Computed values

Crystal; Symmetry; System; Method; Remark; Result; experimental value
K₄InBr₅; I4/m; (001) facet, 13.1 Å thick film; r2SCAN; -; calculated lowest direct bandgap 3.924 eV; -
strontium orthogermanate (Sr₂GeO₄); P2₁/m; (110) facet, 7.9 Å thick film; r2SCAN; -; calculated lowest direct bandgap 3.190 eV; -
zinc-blende aluminium arsenide; -; (110) facet, 12.1 Å thick film; PBEsol+SOC; -; calculated lowest direct bandgap 1.494 eV; bulk AlAs (F-43m): smallest direct gap 3.01 eV (300 K)
scandium sesquitelluride (Sc₂Te₃); C2/c; (010) facet, 18.3 Å thick film; HSE06; -; calculated lowest direct bandgap 0.984 eV; -
tin(II) selenide (SnSe); P2₁/m; freestanding sheet, 2-layer stack; HISS; doubtful: the cells may differ in a second way, such as a distortion that only some of them made, so their differences needn't come from the stated change; "calculated lowest direct bandgap 1.883 eV; direction-averaged hole mass m_h (harmonic mean) 0.247 mₑ"; bulk SnSe (orthorhombic layered Pmcn, Pnma): smallest direct gap 1.05 eV (300 K, polarised white-light reflection/transmission)
BiGaSe₃; P2₁/m; (010) facet, 15.6 Å thick film; HSE06; doubtful: the cells may differ in a second way, such as a distortion that only some of them made, so their differences needn't come from the stated change; calculated lowest direct bandgap 1.589 eV; -
Ca₂MgO₃; Immm; (010) facet, 11.6 Å thick film; HSE06; -; calculated lowest direct bandgap 4.195 eV; -
CuSe₂Cl; P2₁/c; freestanding sheet, 5-layer stack; HSE06+D3(BJ); -; calculated lowest direct bandgap 1.678 eV; bulk CuSe2Cl (P21/c): band gap 1.45 eV
AgZn₂GaO₄; I4̄2m; (100) facet, 4.8 Å thick film; HISS; -; calculated lowest direct bandgap 2.996 eV; -
AsP; R-3m; sheet, 1 layer; vdW-DF3-opt2; -; calculated lowest direct bandgap 2.128 eV; bulk P0.5As0.5 (alloy, Cmce): band gap 0.26 eV (absorption edge from polarised infrared reflection)
Pb2SSe; P4/nmm; (110) surface, 12.3 Å film; HSE03; -; calculated lowest direct bandgap 1.755 eV; bulk PbS0.5Se0.5 (alloy, Fm-3m): band gap 0.33 eV (300 K)
In2PSb; -; (110) film, about 9 Å thick, with N for the outermost P; HISS; -; calculated lowest direct bandgap 1.349 eV; -
RhAsS; P2₁3; (001) facet, 5.8 Å thick film; HSE06; -; calculated lowest direct bandgap 0.977 eV; -
Hf2SSe3; Pmn21; sheet, 1 layer; optB88-vdW; -; calculated lowest direct bandgap 0.801 eV; bulk Hf2SSe3 (alloy, P-3m1): band gap 1.35 eV (300 K, optical absorption edge)
MgZn₄Se₄Te; Imm2; (100) facet, 8.2 Å thick film; HSE06; -; calculated lowest direct bandgap 2.573 eV; -
Li₂BaSrSb₂; P3̄m1; (112̄0) facet, 12.1 Å thick film; LDA; -; calculated lowest direct bandgap 0.929 eV; -
copper indium ditelluride (CuInTe₂); Pmn2₁; (100) facet, 11.0 Å thick film; LDA; -; calculated lowest direct bandgap 0.464 eV; bulk CuInTe2 (chalcopyrite, I-42d): band gap 0.95 eV (298 K)
Rb₂K₂OBr₂; I4/mmm; (100) facet, 10.3 Å thick film; HISS; -; calculated lowest direct bandgap 2.599 eV; -
antimony(III) sulfide (Sb₂S₃); P1̄; freestanding sheet, 1 ML; LDA; -; calculated lowest direct bandgap 2.305 eV; bulk Sb2S3 (Pnma): smallest direct gap 1.72 eV (single crystal, direct, optical absorption)
dicalcium plumbide (Ca₂Pb); Pnma; (100) facet, 18.4 Å thick film; r2SCAN; -; calculated lowest direct bandgap 0.644 eV; bulk Ca2Pb (Pnma): band gap 0.46 eV (temperature dependence of resistivity)
Ca₂BiF; P2₁/c; (001) facet, 3.4 Å thick film; HISS; -; calculated lowest direct bandgap 1.605 eV; -
CsLiPbSe₂; C2/m; (001) facet, 9.8 Å thick film; HSE06; -; calculated lowest direct bandgap 2.229 eV; -
caesium selenide (Cs₂Se); -; thin film exposing the (010) face, approximately 10 Å thick, with Rb on the outermost Cs sites; MS-B86bl; -; calculated lowest direct bandgap 1.976 eV; -
TlCO₂H; Pnna; (001) facet, 8.7 Å thick film; GAM; -; calculated lowest direct bandgap 2.997 eV; -
SrGaAlSe4; P4/nbm; (101) surface, 7.2 Å film; HSE06; -; calculated lowest direct bandgap 2.919 eV; -
CsRbIn2O2; Cm; (010) surface, 7.1 Å film; HSE03+SOC; doubtful: the cells may differ in a second way, such as a distortion that only some of them made, so their differences needn't come from the stated change; calculated lowest direct bandgap 1.440 eV; -
In₃Al₂NP₄; Cm; (010) facet, 7.8 Å thick film; r2SCAN+rVV10; -; calculated lowest direct bandgap 1.823 eV; -
CsRbBr₂F₂; I4mm; (100) facet, 6.2 Å thick film; HSEsol+SOC; -; calculated lowest direct bandgap 2.334 eV; -
NiPS; P2₁/c; (010) facet, 10.9 Å thick film; HISS; doubtful; calculated lowest direct bandgap 0.394 eV; -
FrLuS₂; P6₃/mmc; (112̄0) facet, 4.0 Å thick film; HSE12; -; calculated lowest direct bandgap 4.080 eV; -
Cd₄HgS₄Se; Imm2; (100) facet, 8.3 Å thick film; HISS; -; calculated lowest direct bandgap 2.497 eV; -
Ba₂ZnSn; Fm3̄m; (110) facet, 11.6 Å thick film; HSE06; doubtful: the gap is so narrow that the bands may be crossed or inverted; calculated lowest direct bandgap 0.372 eV; -